Calculated properties

MnBi2Se2Te2 [R-3m], sheet, 2 layers by MACE-MPA-0+D3(BJ) (machine-learned potential) => cleavage energy 0.49 J/m^2
infinite-layer CuCaO₂, V_O⁰ center, vs. pure elements, 32 atoms/cell by DFT-PBE => energy of formation 2.24 eV
LuYO₃ [R3c] by DFT-PBEsol => bulk modulus 153 GPa
Si₄GeC₃ [P-43m] by DFT-PBE (remark: doubtful: it includes the strain energy of another functional's geometry) => formation energy referenced to the F-43m phases of SiGe and SiC 423.6 meV per atom
Ti2AlAs [Imm2], (100) surface, 3.4 Å film by DFT-PBE => density of electronic states g(E) within roughly 0.2 eV on either side of the Fermi level 1.131 states/eV per atom
ordered Zr₀.₅Ti₀.₅PCl [Pm], 2D sheet, 3 layers thick by DFT-HSE06 (remark: doubtful: the run may have ended in a false, metastable or unconverged electronic or spin state) => ionization energy 7.02 eV
monoclinic Ga₂S₃(010) slab, film 9.8 angstroms in thickness by HSE06@PBE => computed band gap 2.81 eV [measured: bulk Ga2S3 (Cc): band gap 3.4 eV]
zinc blende Si₀.₅Ge₀.₅ by PET-OMAD-S (machine-learned potential) => volume per atom 21.2 Å^3/atom
Sn₂Cd₂Ni₃(001) slab [C2/m], film 4.9 angstroms in thickness by optB88-vdW (remark: doubtful: it includes the strain energy of another functional's geometry) => specific surface energy 1.06 J/m^2
3R-MoTe₂, 2D sheet, 3 layers thick by PW91 (remark: doubtful) => E_vac − E_CBM 3.89 eV [measured: MoTe2 (P63/mmc): electron affinity 4.14 eV (film, 5.6 nm, UPS valence edge combined with the Tauc gap)]
SnPbSTe [R3m] by DFT-HSE06 => computed minimum direct band gap 0.348 eV
InGaO3 [R-3], (0001) surface, 19.1 Å film by HSE06@PBE => computed band gap 3.07 eV [measured: bulk InGaO3 (β-Ga2O3 type, C2/m): band gap 3.3 eV (approximate)]
2H-WSe₂, V_Se⁰ center, 24-atom supercell, Se-rich conditions by PBE+D3(BJ) => energy of formation 3.22 eV
ordered Cd₀.₂₅Zn₀.₇₅S₀.₅Se₀.₅ [Cmm2], Zn_Cd⁰ center, simulation box of 32 atoms by DFT-PBE => computed largest energy gap near the Fermi level 1.365 eV, computed energy gap between occupied and unoccupied states 1.365 eV
ε-InSe, 2D sheet, thickness 1 layer by DFT-HSE06 => ionization energy 6.51 eV
NiCoTiSi₆ [P3m1], V_Ti⁰ center, vs. pure elements, 36 atoms/cell by PET-OMat-S (machine-learned potential) => energy of formation 2.89 eV